First-principles data

Formula	Space group	System	Functional	Remark	Result	lab value
Pb2Si2O7	C2	-	r²SCAN	-	total magnetic moment per atom 0.00 μB per atom	-
NiPt6Al	Fm-3m	(111) slab	r²SCAN	on the Pt3Al side of (111), with the saddle 0.07 eV below the gas	r2SCAN H2O(g) dissociative chemisorption barrier 0.00 eV	-
Ca2ZnO3	Cmc2_1	(100) slab	r²SCAN	-	specific surface energy 0.89 J/m^2	-
Ni24OsSi7	Pm-3m	-	PBEsol	-	calculated energy band gap 0.00 eV	-
TiGeTe	P4/nmm	(001) slab, slab: large	r²SCAN	-	meta-GGA (r2SCAN) adsorption energy for *F 0.00 eV	-
Nb3Se7	P63/m	-	vdW-DF-cx	-	cell volume per atom 21.4 Å³ per atom	-
Ta3Ga2C2	P63/mmc	-	r²SCAN	-	area-weighted mean surface energy from the Wulff construction 1.84 J/m^2; fractional area of the dominant set of symmetry-equivalent faces on the Wulff polyhedron 46 %; flatness of the equilibrium crystal shape 1; Wulff shape elongation 1.01; equilibrium morphology sphericity 0.91; E_f of a 5 nm nanoparticle -0.323 eV/atom	-
barium aluminum niobate	P6_3/mmc	-	r²SCAN	-	modulus of rigidity (G) 97 GPa; Young's modulus 240 GPa	-
Ta3Co2PtAu	Cmmm	-	r²SCAN	-	cell volume per atom 15.6 Å³ per atom	-
CaVO2	R-3m	-	r2SCAN+U	-	largest local moment 2.20 Bohr magnetons; Js 0.00 T; energy by which FM order is favored over the best competing order -129 meV per magnetic atom	-
dimolybdenum nitride	P4/nmm	-	revTPSS	-	cell volume per atom 11.8 Å³ per atom	Mo2N (I41/amd): volume 11.76 Å³/atom (diffraction)
ScHf3Pt4Ge4	P-43m	-	r²SCAN	-	E_f -1.06 eV/atom	-
zinc uranate	P2_1/c	(111) slab	r²SCAN	-	specific surface energy 0.83 J/m^2	-
Lu3Ag3Sb4	P63mc	no spin	r²SCAN	-	ρ 8.74 g/cm^3; cohesive energy per atom 3.80 eV/atom; electronic DOS g(EF) 0.138 per eV per atom	-
BiSb3Te6	R3m	-	r2SCAN+rVV10	-	compression modulus 31 GPa	BiSb3Te6 (alloy, R-3m): bulk modulus 39 GPa (ultrasonic pulse-echo)
Tl4Sr8RhNb10ReO40	P4/m	-	r²SCAN	-	cell volume per atom 14.5 Å³ per atom	-
Co4NiPt4	C2/m	-	r²SCAN	-	total magnetic moment per atom 1.13 μB per atom	-
CaSnN2	I-42d	-	HSE06	-	calculated minimum vertical gap between the valence and conduction bands 2.31 eV; calculated energy gap including spin-orbit interaction 2.31 eV	CaSnN2 (R-3m): band gap 2.3 eV (UV-vis diffuse reflectance)
RbLi2Sc3O6	R3m	-	r2SCAN+rVV10	-	compression modulus 116 GPa	-
NaLiCa2Lu2Si2O8F4	Fdd2	(001) slab	r²SCAN	perhaps lowered by a distortion	specific surface energy 1.33 J/m^2	-
RbLiBa2Th4CO3F12	Cmme	-	r2SCAN+rVV10	-	ρ 7.21 g/cm^3; formation energy with respect to competing phases -10 meV per atom; cohesive energy per atom 6.33 eV/atom	-
copper(I) vanadate	I-42m	(110) slab	r2SCAN+rVV10	perhaps lowered by a distortion	specific surface energy 0.69 J/m^2	-
Tm3Ni6Zn2	Im-3m	no spin	r²SCAN	-	E_f -0.48 eV/atom	-
MnFe3PTe2Cl2	Pc	-	r²SCAN	-	E_f -0.62 eV/atom	-
copper(I) tetracyanoborate	P-43m	(110) slab	r2SCAN+rVV10	-	electron affinity Eea calculated with a semilocal XC functional 3.86 eV; E_vac − E_VBM (semilocal DFT) 7.32 eV	-
YTaSb2O7	C222_1	-	a learned potential, on slabs that it relaxed and DFT didn't	-	mean surface energy γ of the equilibrium morphology (slabs relaxed by ML force field, not by DFT) 0.56 J/m^2; percentage area of the dominant form in the equilibrium habit, from slabs optimised with a machine-learned interatomic potential and not DFT 36 %; flatness of the Wulff polyhedron based on surface slabs relaxed only with a machine-learned force field 1.75; elongation of the Wulff construction from slabs optimized with a machine learning interatomic potential but not with DFT 1.06; sphericity of the equilibrium crystal shape from slabs relaxed with a machine-learning potential rather than DFT 0.85	-
HfTi4N6	Cmcm	interstitial hydrogen atom (H_i)	r²SCAN	-	interstitial hydrogen binding energy -0.48 eV; excess volume of the cell with one added H atom over the pristine cell 2.3 Å^3; change in total cell magnetisation on addition of one hydrogen atom 0.00 Bohr magnetons	-
MgZr2O5	Cmcm	-	HSE06	-	E_f -3.37 eV/atom	-
hafnium nitride iodide	Pmmn	-	r²SCAN	-	E_f -1.66 eV/atom	-
KVTeO6	P-31c	(11-24) surface	r²SCAN	-	specific surface energy 0.39 J/m^2	-
T2-MgAl2C2	P-3m1	-	r²SCAN	-	cell volume per atom 11.4 Å³ per atom	volume 11.49 Å³/atom (298 K, diffraction)
Cu3Ge2Ta2O12	Pn-3	(100) slab	r2SCAN+U	-	specific surface energy 1.31 J/m^2	-